Computed values

Q: What does DFT (PBEsol) give for Ti5Si4 [Pnma]?
A: The shear modulus is 102 GPa and the Young's modulus is 250 GPa.
Experimentally, Ti5Si4 (P41212) has a Young's modulus of 241 GPa (polycrystal, nanoindentation at 50 mN).

Q: What does DFT (r2SCAN) give for alpha-BaCaAlF₇?
A: The shear modulus is 30 GPa and the Young's modulus is 80 GPa.

Q: What does r2SCAN+rVV10 give for hexagonal CsNi₂In₉ [#191]?
A: The shear modulus is 28 GPa and the Young's modulus is 72 GPa.

Task: estimate the DFT (r2SCAN) result for IrZn15 [P-6m2].
Answer: shear modulus 50 GPa and Young's modulus 130 GPa

Q: What does r2SCAN+rVV10 give for tetragonal La₁₀Se₁₉ [#86]?
A: The shear modulus is 38 GPa and the Young's modulus is 97 GPa.

Q: What does DFT (PBEsol) give for orthorhombic CaPd₂As [#62]?
A: The shear modulus is 37 GPa and the Young's modulus is 101 GPa.

Task: estimate the r2SCAN+rVV10 result for Sn5S6 [C2/m].
Answer: shear modulus 22 GPa and Young's modulus 56 GPa

Task: estimate the DFT (r2SCAN) result for tetragonal Pd₅InAs [#123].
Answer: shear modulus 59 GPa and Young's modulus 158 GPa

Q: What does DFT (r2SCAN) give for hexagonal CaMg₃Ag₂ [#191]?
A: The shear modulus is 24 GPa and the Young's modulus is 62 GPa.

Task: estimate the r2SCAN+rVV10 result for tetragonal Ga₂BiP [#122].
Answer: shear modulus 39 GPa and Young's modulus 97 GPa

Task: estimate the DFT (r2SCAN) result for orthorhombic HfZrC [#74].
Answer: shear modulus 77 GPa and Young's modulus 196 GPa

Task: estimate the r2SCAN+rVV10 result for Bi2Te3-type indium(III) telluride [#166].
Answer: shear modulus 17 GPa and Young's modulus 43 GPa

Task: estimate the r2SCAN+rVV10 result for monoclinic K₂CdSnO₄ [#13].
Answer: shear modulus 49 GPa and Young's modulus 127 GPa

Task: estimate the r2SCAN+U result for monoclinic Ti₂VO₅ [#15].
Answer: shear modulus 86 GPa and Young's modulus 223 GPa

Q: What does DFT (r2SCAN) give for cubic NiZnSn [#216]?
A: The shear modulus is 40 GPa and the Young's modulus is 108 GPa.

Q: What does DFT (r2SCAN) give for orthorhombic HfGe [#62]?
A: The shear modulus is 73 GPa and the Young's modulus is 185 GPa.

Task: estimate the DFT (PBEsol) result for hexagonal HfCuGa [#194].
Answer: shear modulus 77 GPa and Young's modulus 195 GPa

Q: What does DFT (r2SCAN) give for cubic Si₇C [#215]?
A: The shear modulus is 81 GPa and the Young's modulus is 197 GPa.

Task: estimate the DFT (r2SCAN) result for triclinic Li₄Ti₁₁O₂₄ [#1].
Answer: shear modulus 66 GPa and Young's modulus 171 GPa

Task: estimate the r2SCAN+rVV10 result for tetragonal Sc₄As₂O [#139].
Answer: shear modulus 59 GPa and Young's modulus 151 GPa

Q: What does DFT (r2SCAN) give for orthorhombic VNiB [#62]?
A: The shear modulus is 179 GPa and the Young's modulus is 443 GPa.

Task: estimate the DFT (r2SCAN) result for MnCo3Al4 [I4/mmm].
Answer: shear modulus 105 GPa and Young's modulus 248 GPa

Task: estimate the DFT (r2SCAN) result for Zn2SiS4 [I-42m].
Answer: shear modulus 29 GPa and Young's modulus 73 GPa

Task: estimate the DFT (r2SCAN) result for tetragonal Zr₂Rh [#139].
Answer: shear modulus 54 GPa and Young's modulus 144 GPa